Simulation summary

compound & space group & system & method & remark & result & lab value \\
\hline
Fe3Pt2Co5 & P4/mmm & - & LDA+SOC & - & largest spin moment on one atom 2.598 μB; largest orbital moment on one atom, in size 0.081 μB & - \\
Zr2TiMoS8 & P-3m1 & - & HSE06+D3(BJ) & doubtful: it includes the strain energy of another functional's geometry & formation energy -1.4 eV/atom & - \\
Sr3NiN2O & P4/mmm & - & LDA & not the ground state & magnetic moment 0.2 μB/atom & - \\
Mn$_{2}$LaGeSi & I4mm & (100)-layered antiferromagnetic order & GGA-PBEsol & - & magnetic moment 0.0 μB/atom & - \\
2H-NbS$_{2}$ & P6$_{3}$/mmc & - & GFN1-xTB (tight binding) & doubtful: it relaxed to a cell whose proportions differ from the given one's by over 8% & volume 16 Å³/atom & - \\
ScFeBi$_{2}$O$_{6}$ & P4/mmm & - & LDA & doubtful: it includes the strain energy of another functional's geometry & formation energy -2.0 eV/atom & - \\
PdPtFe$_{6}$ & Fm$\bar{3}$m & under uniaxial strain of +0.5% in the [001] direction & MS2 & - & magnetic moment 2.2 μB/atom & - \\
Mg5TeSe4 & Immm & -1% biaxial strain in the (100) plane & GGA-PBEsol & - & calculated band gap 1.0 eV & - \\
BaAu2O2 & I41/amd & - & WC & - & lowest optical phonon at the zone centre (negative if imaginary) 40.23 cm⁻¹ & - \\
TlSrO$_{6}$I & P312 & uniaxial ε_[1$\bar{1}$00] = -3%, ε$_{⊥}$ = 0 & HSE & - & calculated smallest direct gap 3.623 eV; energy relative to the unstrained cell 8.637 meV/atom; uniaxial stress, positive in tension -5.764 GPa & - \\
Y2TeS & R3m & - & HSE & - & volume 25 Å³/atom & - \\
TaNbPb$_{2}$O$_{6}$ & P4/mmm & at 4 GPa & rVV10 & - & density of states within about 0.2 eV of the Fermi level 0.425 states/eV per atom & - \\
MoNbTi$_{2}$Se$_{8}$ & Cm & ε$_{biax}$ = +1.5% in the (100) plane & r2SCAN+rVV10 & - & magnetic moment 0.2 μB/atom & - \\
BiNaS$_{2}$ & R3m & - & PET-OMat-S (machine-learned potential) & - & formation energy -0.7 eV/atom & - \\
Cu$_{4}$Ti$_{3}$ & I4/mmm & under uniaxial strain of +0.75% in the [110] direction & GGA-PBEsol & - & lattice constant a 3.109 Å; lattice constant c 19.51 Å; density 7.004 g/cm³; mean distance to the nearest neighbour 2.558 Å; shortest distance from Ti to its first shell of neighbours 2.583 Å; longest distance from Ti to its first shell of neighbours 3.109 Å & unstrained Cu4Ti3 (Cu4Ti3 type, I4/mmm): a = 3.126 Å \\
Pd$_{2}$Co & Cmcm & - & HSE & - & calculated band gap 0.0 eV & - \\
WFe2Ni & P4/mmm & -0.8% biaxial strain in the (001) plane & r²SCAN & - & density of states within about 0.2 eV of the Fermi level 0.517 states/eV per atom; mean Fermi velocity 3.734 10⁵ m/s; spin polarisation near the Fermi level -37.40 %; largest spin moment on one atom 1.732 μB; orbital moment of the most magnetic element 0.041 μB; energy relative to the unstrained cell 1.638 meV/atom & - \\
W$_{2}$Al$_{2}$O$_{7}$ & C2/m & at 5 GPa & r²SCAN & - & density of states within about 0.4 eV of the Fermi level 0.210 states/eV per atom & - \\
SnCd$_{6}$Ag & P4/mmm & - & GAM & - & volume 23 Å³/atom & - \\
Ni$_{3}$Ti & Pmmn & at 15 GPa & LDA & doubtful: the average over energy may be far from the value at the Fermi level itself, and can even change the other way & density of states within about 0.2 eV of the Fermi level 0.451 states/eV per atom & - \\
AlGa$_{2}$N$_{2}$P & P6$_{3}$mc & under uniaxial strain of -4.5% in the [1$\bar{1}$00] direction & rev-vdW-DF2 & - & density of states within about 0.4 eV of the Fermi level 0.072 states/eV per atom; energy relative to the unstrained cell 14.77 meV/atom; uniaxial stress, positive in tension -7.841 GPa & - \\
RuN$_{3}$O$_{3}$Cl & P6$_{3}$mc & - & PBEsol+DMFT & - & largest lasting moment of a d shell in the paramagnet 0.000 μB; largest instantaneous moment of a d shell 1.610 μB & - \\
Ga$_{2}$AlIn$_{2}$P$_{4}$As & Cm & under uniaxial strain of -1.2% in the [100] direction & HSE & - & lattice constant a 20.56 Å; lattice constant b 4.011 Å; lattice constant c 5.714 Å; density 4.355 g/cm³; mean distance to the nearest neighbour 2.405 Å; shortest distance from In to its first shell of neighbours 2.526 Å & - \\
Cu$_{2}$GeSe$_{3}$ & Cc & +2.4% shear deformation between [100] and [010] & r²SCAN & - & mean distance to the nearest neighbour 2.385 Å; shortest distance from Ge to its first shell of neighbours 2.367 Å; longest distance from Ge to its first shell of neighbours 2.508 Å & - \\
In$_{2}$KNaO$_{2}$ & Cm & - & MACE-MPA-0 (machine-learned potential) & - & formation energy -1.1 eV/atom & - \\
CdGeP$_{2}$ chalcopyrite & - & I$\bar{4}$ atomic arrangement & r²SCAN & doubtful: it includes the strain energy of another functional's geometry & energy relative to the I-42d order -0.001 meV/atom & - \\
Sc$_{2}$Ge$_{2}$O$_{7}$ & P4$_{3}$2$_{1}$2 & - & HSE & - & calculated band gap 6.0 eV & - \\
Y$_{5}$SiSe$_{4}$ & I4/m & - & GGA-PBEsol & - & density of states within about 0.2 eV of the Fermi level 0.419 states/eV per atom; shear modulus (Hill average) 47.35 GPa; Young's modulus (Hill average) 119.1 GPa; elastic constant C11 175.0 GPa; elastic constant C12 44.71 GPa; elastic constant C13 20.54 GPa & - \\
YWO4 & Cmmm & +1.5% biaxial strain in the (010) plane & GGA-PBEsol & - & density of states within about 0.2 eV of the Fermi level 0.404 states/eV per atom; energy relative to the unstrained cell 8.389 meV/atom; mean in-plane stress, positive in tension 7.325 GPa & - \\
FeNiAg2 & P4mm & - & r²SCAN & doubtful: it includes the strain energy of another functional's geometry & formation energy 0.2 eV/atom & - \\
CoMnGe & P6$_{3}$/mmc & - & v2-sregTM & - & magnetic moment 1.1 μB/atom & saturation moment per atom 0.9267 μB (hexagonal Ni2In-type, literature measurement) \\
CuAlTe2 & I-42d & -2.25% uniaxial strain along [001], other dimensions held & r²SCAN & - & hole mass (harmonic mean over directions) 0.311 m_e; energy relative to the unstrained cell 3.699 meV/atom; uniaxial stress, positive in tension -1.687 GPa & - \\